compound; symmetry; system; expt.; method; remark; result
Ag2 F5 Zn1(001) surface; #63; film 10.6 angstroms in thickness; -; r2SCAN meta-GGA; -; surface formation energy 0.21 J m⁻²
Sc3NiAl3Si2; P-62m; (10-10) surface, 22.7 Å film; -; r2SCAN meta-GGA; -; surface formation energy 1.43 J m⁻²
Cl6 Li1 Os1; #12; neutral Li_Os, 32-atom cell, μ_i = μ_i(pure element); -; r2SCAN meta-GGA; doubtful: it includes the strain energy of another functional's geometry; E_form 2.54 eV
Ga1 Nb1 O4(010) surface; #13; film 11.1 angstroms in thickness; -; EV93; -; calculated electronic band gap 2.96 eV
Br1 I1 Pb1; #62; -; -; HSE06 hybrid DFT; doubtful: it includes the strain energy of another functional's geometry; formation energy from the elements -0.91 eV per atom
Co1 Y3(100) surface; #62; film 3.4 angstroms in thickness; -; DFT (PBEsol); -; electronic density of states near the Fermi level (within about 0.2 eV) 1.214 states/eV per atom
Al3 V2; #12; neutral Vac_Al (14-fold site), 30-atom supercell; -; DFT (PBEsol); -; electronic density of states near the Fermi level (within about 0.4 eV) 0.637 states/eV per atom
Hf2 Sc1 Zn9; -; (100) slab, about 8 Å thick, orientation given in the ordered crystal's axes, with mercury in place of the outermost zinc; -; DFT (PBEsol); -; E_vac − E_F 4.35 eV
Co13 Rh3; #187; Mn_Rh (site 1 of 2), 1-in-9 replacement; -; r2SCAN+rVV10; -; "electronic density of states near the Fermi level (within about 0.4 eV) 0.789 states/eV per atom; spin polarisation near the Fermi level -63.36 %; cell spin magnetic moment 83.93 Bohr magnetons; largest single-site spin moment (m_max) 3.559 Bohr magnetons"
HfZr3Sn2N2; P3m1; neutral Zr-on-Hf antisite, 32-atom cell, from the pure elements; -; PET-MAD-S 1.6 (machine-learned potential); -; E_form -0.25 eV
Ag1 Au1 Ta1; #129; -; -; r2SCAN meta-GGA; -; electronic density of states near the Fermi level (within about 0.2 eV) 0.339 states/eV per atom
As1 Mn1 Rb1; #129; -; ordered moment 4.05 μB (powder, for Mn, 10.6 K, neutron diffraction); DFT (PBEsol); -; "electronic density of states near the Fermi level (within about 0.4 eV) 0.438 states/eV per atom; largest single-site spin moment (m_max) 3.250 Bohr magnetons"